r2SCAN predicts that Y5AgS4 in C2/m has an imaginary dielectric function ε2 (interband only) at 0.5 eV of 45, an imaginary dielectric function ε2 (interband only) at 0.75 eV of 32, an imaginary dielectric function ε2 (interband only) at 1 eV of 35, an imaginary dielectric function ε2 (interband only) at 1.25 eV of 24, an imaginary dielectric function ε2 (interband only) at 1.5 eV of 18 and an imaginary dielectric function ε2 (interband only) at 2 eV of 9.6.

r2SCAN predicts that NiCoZr₆ in I4/mmm, #139 has a CIE 1976 lightness of 81, a CIELAB red-green coordinate a* of 2, a b* of 5 and a C* value in CIELAB color space of 5.

Experimentally, Mn2Tb (Fd-3m) has a volume of 18.44 Å³/atom (diffraction). r2SCAN gives C15 Mn₂Tb a volume per atom of 20.1 A^3/atom.

r2SCAN+rVV10 predicts that matlockite-type BiOCl has an absolute value of eQV_zz/h at the oxygen nucleus of 0.230 MHz, a highest nuclear quadrupole resonance frequency of oxygen of 0.069 MHz, a principal component of the electric field gradient at the chlorine site of -3.12 ×10²¹ V/m², an asymmetry parameter η of the Cl EFG tensor of 0.00, an absolute value of eQV_zz/h at the chlorine nucleus of 6.16 MHz and a highest nuclear quadrupole resonance frequency of chlorine of 3.08 MHz.

r2SCAN+U predicts that Pu₂ClF₆ in Immm, #71 has a volume per atom of 15.3 A^3/atom.

r2SCAN gives AlGaY₂ in P2₁/m, #11 an electronic DOS at the Fermi energy of 0.58 per eV per atom.

r2SCAN+rVV10 gives C14H15BrO4S in P-1 a principal component of the electric field gradient at the sulfur site of -20.0 ×10²¹ V/m², an asymmetry parameter η of the S EFG tensor of 0.23, an absolute value of eQV_zz/h at the sulfur nucleus of 33.6 MHz, a highest nuclear quadrupole resonance frequency of sulfur of 16.9 MHz, a principal component of the electric field gradient at the bromine site of 73.2 ×10²¹ V/m² and an asymmetry parameter η of the Br EFG tensor of 0.07.

r2SCAN predicts that TlPdZrLi in F4̄3m, #216 has an electron effective mass m* of 0.86 mₑ.

r2SCAN gives W₂DyRbO₈ in P3̄m1, #164 (remark: 4f levels left out) a calculated direct band gap of 5.20 eV, a calculated electronic band gap Eg with SOC included of 4.98 eV and a calculated minimum vertical band gap in the presence of SOC of 5.05 eV.

r2SCAN predicts that AuCs₂IF₈ in Immm, #71 has a mean Bader effective charge QB of Cs of 0.95 e, a mean Bader effective charge QB of Au of 1.53 e, a mean Bader effective charge QB of I of 1.91 e and a mean Bader effective charge QB of F of -0.67 e.

r2SCAN gives Nb3W2B6 in Cmmm a CIE 1976 lightness of 77, a CIELAB red-green coordinate a* of 2, a b* of 6 and a C* value in CIELAB color space of 6.

r2SCAN+U predicts that Ni₃ZnB₄O₁₀ in P1, #1 has a minimum boron–oxygen bond distance d_min of 1.34 Å, a minimum zinc–oxygen bond distance d_min of 1.95 Å and a minimum nickel–oxygen bond distance d_min of 2.00 Å.

r2SCAN gives ZnBaF₄ in Pnma, #62 a mean Bader effective charge QB of Ba of 1.74 e, a mean Bader effective charge QB of Zn of 1.50 e and a mean Bader effective charge QB of F of -0.81 e.

r2SCAN+rVV10 predicts that Na2PdCl5 in Cmcm has a minimum palladium–chlorine bond distance d_min of 2.30 Å and a minimum sodium–chlorine bond distance d_min of 2.66 Å.

r2SCAN+rVV10 predicts that SnHfNa₂Te₄ in P2/m, #10 has a minimum hafnium–tellurium bond distance d_min of 2.88 Å, a minimum tin–tellurium bond distance d_min of 3.09 Å and a minimum sodium–tellurium bond distance d_min of 3.14 Å.

r2SCAN gives In₂Sc₂Ca in P4/mbm, #127 a Sc 3d electron count per atom (filled states) of 1.9, a Sc 3d-band center vs. EF (occupied states) of -1.38 eV, an In 5s electron count per atom (filled states) of 1.3, an In 5s-band center vs. EF (occupied states) of -5.84 eV, an In 5p electron count per atom (filled states) of 2.8 and an In 5p-band center vs. EF (occupied states) of -2.10 eV.